| compound | space group | case | functional | remark | result | experiment |
|---|---|---|---|---|---|---|
| ordered MgSn0.5Si0.5N2 | I-4, #82 | - | PET-OMAD-S+D3(BJ) (machine-learned potential) | - | lowest ω_opt(Γ) (< 0 if imaginary) 218.0 cm-1 | - |
| ordered AlP0.25As0.5Sb0.25 | Pmm2, #25 | +3% equibiaxial strain in (001), other strain components zero | r2SCAN | - | energy difference ΔE with respect to the unstrained lattice 20.68 meV per atom; ⟨σ∥⟩ (tension positive) 4.399 GPa | - |
| Gd2SeTe | R-3m | - | PBE | - | net magnetic moment μ 0.00 μ_B/atom | - |
| B2 YZn | - | - | WC | - | density of electronic states g(E) within roughly 0.2 eV on either side of the Fermi level 1.145 states/eV per atom; mean magnitude of the group velocity on the Fermi surface 2.898 10⁵ m/s | - |
| InGaNAs | R3m, #160 | - | PBE | - | density of states at the Fermi level 0.122 states/eV per atom | - |
| ordered ZnS0.5Se0.5 | Pmn2_1, #31 | - | WC | - | computed band gap Eg 1.26 eV | - |
| Mg2Co2Ir2O9 | P-3c1, #165 | - | PBE+U | - | net magnetic moment μ 0.13 μ_B/atom | - |
| ordered Ge0.5Si0.5O2 | Cmmm, #65 | uniaxial ε_[100] = +1.5%, ε⊥ = 0 | PBE | - | energy difference ΔE with respect to the unstrained lattice 2.758 meV per atom; uniaxial stress (+ tensile, − compressive) 7.115 GPa | - |
| lithium arsenide | Fm-3m, #225 | - | PBE0 | - | computed lowest direct band-gap energy E_dir 3.928 eV | - |
| ordered Ge0.375Si0.625 | Cmm2, #35 | uniaxial [010] strain of +0.8% | PBE0@PBE | - | computed lowest direct band-gap energy E_dir 1.504 eV | - |
| ZrPtS4 | P2/m, #10 | uniaxial [010] strain of +1.5% | HSE03 | doubtful: it includes the strain energy of another functional's geometry | energy difference ΔE with respect to the unstrained lattice 1.301 meV per atom | - |
| Fe2CoNi | Pmm2 | - | PET-OMat-S (machine-learned potential) | - | lowest ω_opt(Γ) (< 0 if imaginary) 30.49 cm-1 | - |
| fergusonite LaNbO4 | C2/c | - | PBEsol | - | average volume per atom 13.5 Å^3/atom | volume = 13.95 Å³/atom (diffraction) |
| Na4OsN2S | P4/mmm, #123 | - | MACE-MPA-0 (machine-learned potential) | - | average volume per atom 17.2 Å^3/atom | - |
| CsGaRe2O6 | P4/mmm, #123 | under +3.38% shear between [100] and [001] | MACE-MPA-0 (machine-learned potential) | - | energy difference ΔE with respect to the unstrained lattice 2.285 meV per atom; shear stress 1.560 GPa | - |
| Ba3B6Ge2O16 | P-1, #2 | biaxial ε∥ = +2%, (001) plane | PBEsol | - | d_max from O to its first coordination shell 1.523 Å; perpendicular strain ε⊥ along the (001) normal -1.000 % | - |